r2SCAN+SOC predicts that the (010) surface of PtPdSi2 (Pmc21) (12.0 Å film) has an E_vac − E_F of 4.80 eV.
SCAN gives the (001) surface of rock-salt AlAs (Fm-3m) (13.1 Å film) an E_vac − E_F of 4.82 eV.
rigid-ion Morse (force field) gives the (001) surface of ordered Ge₀.₅Sn₀.₅O₂ (P2₁/c) (film 5.1 angstroms in thickness) a specific surface energy of 1.89 J/m2.
PBE gives the (10-10) surface of CuSe (copper(II) selenide) (P6₃/mmc) (film 10.1 angstroms in thickness) an E_vac − E_F of 5.43 eV.
rSCAN gives InF₃ (indium fluoride) (R-3c) a computed largest E_g near the Fermi energy of 5.022 eV and a computed occupied-unoccupied gap of 5.022 eV. Experimentally, it has a band gap of 8.2 eV.
LDA gives a 2D form of ZrSnS₄ (P2/m) (number of layers: 2) a conduction band minimum below the vacuum level of 6.66 eV.
PBE gives the (010) surface of ordered NiGe₀.₅Si₀.₅ (P2₁/m) (film 6.8 angstroms in thickness) a mean nearest-neighbour distance of 2.283 Å, a slab thickness d between the centres of the outermost atoms of 5.261 Å and a minimum interatomic distance of 2.249 Å.
PBE gives the (11-20) surface of ordered In₀.₈Al₀.₂P₀.₆As₀.₄ (R3m) (film 4.1 angstroms in thickness) (remark: doubtful: it includes the strain energy of another functional's geometry) a specific surface energy of 0.46 J/m2.
PW91 predicts that a sheet of BN (P-6m2) (1 layer) has a computed smallest direct gap of 4.681 eV. In experiments on BN (hexagonal (h-BN), P63/mmc), the smallest direct gap is 6.45 eV (film, doped, 300 K, photocurrent excitation spectroscopy).
PBE+D3(BJ)+U predicts that lithium replacing copper (Li_Cu) in GeCu₂O₄ (Fddd) (site fraction 1/8) (remark: doubtful) has a cell spin magnetic moment of 0.235 μ_B and a maximum spin magnetic moment on a single atom of 0.671 μ_B.
PBE gives bromine replacing sulfur (Br_S) (site 2 of 4) in ordered W₀.₅Mo₀.₅SeS (P3m1) (site fraction 1/12) (remark: doubtful) a cell spin magnetic moment of 0.350 μ_B and a maximum spin magnetic moment on a single atom of 0.085 μ_B.
PBEsol gives a neutral phosphorus-on-gallium antisite defect (P_Ga) in ordered Al₀.₇₅Ga₀.₂₅P (P-43m) (32-atom simulation cell, with respect to the elemental phases) a formation energy E_f of 2.41 eV.
r2SCAN gives lithium replacing magnesium (Li_Mg) (next to 4 In and 8 Mg) in Mg₆AgIn (P4/mmm) (site fraction 1/24) (remark: doubtful: it includes the strain energy of another functional's geometry) a substitution energy E_sub of -0.27 eV.
vdW-DF predicts that gallium replacing germanium (Ga_Ge) in Mg₂TiGeO₆ (R3) (site fraction 1/4) (remark: doubtful: it includes the strain energy of another functional's geometry) has a substitution energy E_sub of 1.07 eV.
PBE predicts that Ni₂CuSn (Ama2) has a density of states within about 0.2 eV of the Fermi energy of 0.643 states/eV per atom.
PBEsol gives the (10-10) surface of CrMnTe₂ (P-3m1) (film 3.5 angstroms in thickness) a specific surface energy of 0.61 J/m2.